Calculated properties

We ran GGA-PBEsol on tetragonal Zn2SeS (P-4m2, tetragonal) (+2% biaxial strain in the (001) plane) and found that its lattice constant a is 3.966 Å, its lattice constant c is 5.363 Å, its density is 4.761 g/cm³, its mean distance to the nearest neighbour is 2.374 Å, its shortest distance from Se to its first shell of neighbours is 2.435 Å and its longest distance from Se to its first shell of neighbours is 2.435 Å.
When rhombohedral Mn2FeTe3 (R-3c, rhombohedral) (+3% biaxial strain in the (0001) plane) is calculated with GGA-PBEsol, the lattice constant a is 7.318 Å, the lattice constant c is 15.53 Å, the density is 7.589 g/cm³, the mean distance to the nearest neighbour is 2.637 Å, the shortest distance from Te to its first shell of neighbours is 2.729 Å and the longest distance from Te to its first shell of neighbours is 2.807 Å.
We ran GGA-PBEsol on Nb2VN3 (Immm) (at 1.5 GPa) and found that its lattice constant a is 3.023 Å, its lattice constant b is 4.302 Å, its lattice constant c is 9.089 Å, its density is 7.832 g/cm³, its mean distance to the nearest neighbour is 2.112 Å and its shortest distance from V to its first shell of neighbours is 2.071 Å.
When trigonal CdZnO2 (P3m1, trigonal) (-1% biaxial strain in the (0001) plane) is calculated with GGA-PBE, the lattice constant a is 3.396 Å, the lattice constant c is 5.730 Å, the density is 6.087 g/cm³, the mean distance to the nearest neighbour is 2.039 Å, the shortest distance from Zn to its first shell of neighbours is 1.963 Å and the longest distance from Zn to its first shell of neighbours is 2.053 Å.
When hexagonal Y3Ni13B2 (P6/mmm, hexagonal) is calculated with GGA-PBEsol, the lattice constant a is 4.875 Å, the lattice constant c is 10.78 Å, the density is 7.866 g/cm³, the mean distance to the nearest neighbour is 2.302 Å, the shortest distance from Y to its first shell of neighbours is 2.815 Å and the longest distance from Y to its first shell of neighbours is 3.209 Å. When it is measured, a = 4.942 Å (298 K).
When tetragonal TmV4Co4Ni4 (I4/mmm, tetragonal) is calculated with GGA-PBE, the lattice constant a is 8.329 Å and the lattice constant c is 4.754 Å.
We ran GGA-PBEsol on orthorhombic Ga8PAs6Sb (Pmm2, orthorhombic) (-1% biaxial strain in the (001) plane) and found that its lattice constant a is 7.977 Å, its lattice constant b is 7.980 Å, its lattice constant c is 5.721 Å, its density is 5.290 g/cm³, its mean distance to the nearest neighbour is 2.428 Å and its shortest distance from Ga to its first shell of neighbours is 2.365 Å.
When ε-Bi2O3 (Pccn, orthorhombic) (-1% biaxial strain in the (100) plane) is calculated with GGA-PBEsol, the lattice constant a is 4.991 Å, the lattice constant b is 12.51 Å, the lattice constant c is 5.539 Å, the density is 8.947 g/cm³, the mean distance to the nearest neighbour is 2.129 Å and the shortest distance from Bi to its first shell of neighbours is 2.111 Å. When Bi2O3 (Pccn) is measured, a = 4.955, b = 12.73, c = 5.585 Å (293 K, diffraction, on the paper's own axes). When unstrained Bi2O3 (bismite, P21/c) is measured, the density is 9 g/cm³.
When rhombohedral ScInGa2O6 (R3, rhombohedral) (R3 order with 100% unlike pairs) is calculated with GGA-PBEsol, the lattice constant a is 5.221 Å, the lattice constant c is 13.79 Å, the density is 6.050 g/cm³ and the mean distance to the nearest neighbour is 1.970 Å.
We ran GGA-PBEsol on orthorhombic KLaHfTiO6 (Pmm2, orthorhombic) (+2.4% biaxial strain in the (100) plane) and found that its lattice constant a is 3.935 Å, its lattice constant b is 16.32 Å, its lattice constant c is 4.129 Å, its density is 6.267 g/cm³, its mean distance to the nearest neighbour is 2.098 Å and its shortest distance from O to its first shell of neighbours is 1.823 Å.
When B2 WMo is calculated with GGA-PBE, the lattice constant a is 3.169 Å, the density is 14.60 g/cm³, the mean distance to the nearest neighbour is 2.745 Å, the shortest distance from W to its first shell of neighbours is 2.745 Å and the longest distance from W to its first shell of neighbours is 2.745 Å.
When orthorhombic Ga3AlAs4 (Amm2, orthorhombic) (at 2 GPa) is calculated with GGA-PBE, the lattice constant a is 4.038 Å, the lattice constant b is 8.068 Å, the lattice constant c is 11.39 Å, the density is 4.796 g/cm³, the mean distance to the nearest neighbour is 2.466 Å and the shortest distance from Al to its first shell of neighbours is 2.460 Å.